DFT results

PBEsol with the coupling to phonons gives LaPdHg (P-62m) a Sommerfeld coefficient γ of 7.56 mJ/(mol K²). DFT-PBEsol predicts that Pd2HgZn (I4/mmm) has a phonon-limited resistivity at 300 K of 4.0 μΩ cm. DFT (r2SCAN) gives orthorhombic Cs₂LiPS₄ (Cmc2₁, #36) a volume of 29.3 Å³/atom. r2SCAN+rVV10 predicts that orthorhombic PNCl₂ (phosphonitrilic chloride) (Cmc2₁, #36) has a hole mass in the heaviest direction of 3.79 mₑ, a holes' distance to the next band at their edge of 0.28 eV, an electrons' least distance to the next band, among the states near their edge of 0.50 eV, a holes' least distance to the next band, among the states near their edge of 0.00 eV and a limited density-of-states mass of the electrons of 2.92 mₑ. r2SCAN, from the optical spectrum predicts that orthorhombic CaCo₂B₂ (Fddd, #70) has a plasma energy of the free electrons of 2.08 eV. DFT (r2SCAN) predicts that rhombohedral BiPaO₄ (R-3m, #166) has a static permittivity of 67.5. GW (G₀W₀@r2SCAN) predicts that BaCdTiSe4 (I-4) (start: r²SCAN) has a calculated band gap of 2.14 eV. DFT-PBEsol gives trigonal AgCdAl₈ (P3m1, #156) an energy of formation of 0.00 eV/atom. r2SCAN+rVV10 predicts that rhombohedral Ti₅AlC₃H (R3m, #160) has an energy of formation of -0.86 eV/atom. DFT (r2SCAN) predicts that tetragonal ordered Ba₀.₈₇₅Sr₀.₁₂₅ (P4/mmm, #123) has a volume of 63.8 Å³/atom. vdW-DF3-opt2 predicts that KF3 (I4/mcm) has a net moment of 0.00 μB/atom. DFT-PBE predicts that tetragonal Ba₂Ag₃Ge₅ (P-4m2, #115) (compare: unasked) has a volume in PBE of 23.67 Å³ per atom and a formation energy in PBE of -0.329 eV per atom. r2SCAN, from the optical spectrum predicts that CaTl2Sn (P4/mmm) has a plasma energy of the free electrons of 7.26 eV. DFT (r2SCAN) gives YBe4Al4P8 (P-3m1) an energy of formation of -0.65 eV/atom. an optimally tuned hybrid with spin-orbit coupling predicts that orthorhombic indium monosulfide (Pnnm, #58) has a calculated band gap of 1.91 eV. Experiment gives it a band gap of 2.11 eV (orthorhombic, single crystal, 10 K, optical absorption). DFT (r2SCAN) predicts that rhombohedral Na₂CdZnF₆ (R-3, #148) has a calculated least direct gap of 4.16 eV. DFT (r2SCAN) predicts that LiSc2F7 (P4/mbm) has a volume of 13.4 Å³/atom. r2SCAN+rVV10 gives SrMgH4 (Cmc21) a net moment of 0.00 μB/atom. DFT (r2SCAN) predicts that K2NiF4-type strontium orthotitanate has a holes' distance to the next band at their edge of 0.22 eV, an electrons' least distance to the next band, among the states near their edge of 0.76 eV and a holes' least distance to the next band, among the states near their edge of 0.13 eV. RPBE predicts that Bi2SnTe2 (P-3m1) (compare: elements) has a band gap in RPBE of 0.00 eV. DFT (r2SCAN) predicts that ScReB4 (Cmmm) has a net moment of 0.00 μB/atom. hybrid DFT (HSE06) gives orthorhombic Be(OH)F (Pmn2₁, #31) a calculated band gap of 8.36 eV. DFT (r2SCAN) gives K4HgSb2 (R-3m) an electronic permittivity of 4.93. DFT (r2SCAN) gives Ga2GeS5 (C2) a volume of 22.6 Å³/atom.